Calculated properties

Crystal  Symmetry  System  Method  Remark  Result  measured
In6 N1 P5  Pmm2, no. 25  -  r2SCAN  -  theoretical band gap 0.00 eV  -
K2 S1 Se3 Y2  Cm, no. 8  -  PET-OMat-S (machine-learned potential)  -  bulk modulus 36 GPa  -
Cd3 Te4 Zn1  Amm2, no. 38  under uniaxial strain of -1.5% in the [100] direction  HSE06  -  theoretical smallest direct gap 1.501 eV; energy relative to the unstrained cell 1.092 meV/atom; uniaxial stress, positive in tension -0.692 GPa  -
B1 N3 Zr4  Pm-3m, no. 221  -  r2SCAN  -  energy of formation -1.67 eV per atom  -
Al1 Cu1 Ga1 Ni1  F-43m, no. 216  -  optB88-vdW  -  density of states within about 0.2 eV of the Fermi level 0.233 states/eV per atom; mean Fermi velocity 10.64 10⁵ m/s  -
As1 Ga1 Hf1  P4/nmm, no. 129  -  r2SCAN  -  resistivity at 300 K 37.5 μΩ cm  -
Co6 Nb1 Ta1  Fm-3m, no. 225  -  vdW-DF-cx  -  lowest optical phonon at the zone centre (negative if imaginary) 96.32 cm⁻¹  -
Nb1 Ta3  Immm, no. 71  8 GPa  r2SCAN  -  lattice constant a 3.264 Å; lattice constant b 4.620 Å; lattice constant c 9.206 Å; density 15.21 g/cm³; mean distance to the nearest neighbour 2.797 Å; mean distance from the Ta site to its 8 nearest neighbours 2.831 Å  -
Ba2BiTaO6  C2/m  -  OFR2  -  theoretical band gap 2.43 eV  Ba2BiTaO6 (R-3): band gap 3.2 eV (film, 40 nm, optical absorption)
S2 Zr1  R-3m, no. 166  -  r2SCAN+rVV10  -  lowest optical phonon at the zone centre (negative if imaginary) 160.0 cm⁻¹  -
Al1 Ga2 N3  I-4m2, no. 119  (110) in-plane biaxial strain of -2.25%  SevenNet-0 (machine-learned potential)  -  volume 11.1 Å³ per atom  -
Cd1 Y1 Zn1 Zr1  I4/mmm, no. 139  -  PBEsol  without LO-TO splitting  top optical phonon 193 cm⁻¹  -
As1 Bi1 Mg1 O4  Cm, no. 8  -  r2SCAN  -  mean electron mass 0.52 electron masses  -
Al2 As1 Ga2 In2 Sb5  P1, no. 1  -  MACE-MPA-0 (machine-learned potential)  -  shear modulus (Hill average) 22.58 GPa; Young's modulus (Hill average) 58.46 GPa; highest zone-centre vibration of the computed cell 298.6 cm⁻¹; energy of mixing from InGaAlAs3 and InGaAlSb3 in the Cc structure 9.500 meV/atom; Poisson's ratio (Hill average) 0.294; Vickers hardness (empirical estimate) 3.410 GPa  -
Bi2 Mg1 O6  C2/m, no. 12  -  SevenNet-l3i5 (machine-learned potential)  without LO-TO splitting  top optical phonon 631 cm⁻¹  -
Al4 As3 Ga1 P2  R3m, no. 160  -  optPBE-vdW  doubtful: it includes the strain energy of another functional's geometry  energy of formation -0.56 eV per atom  -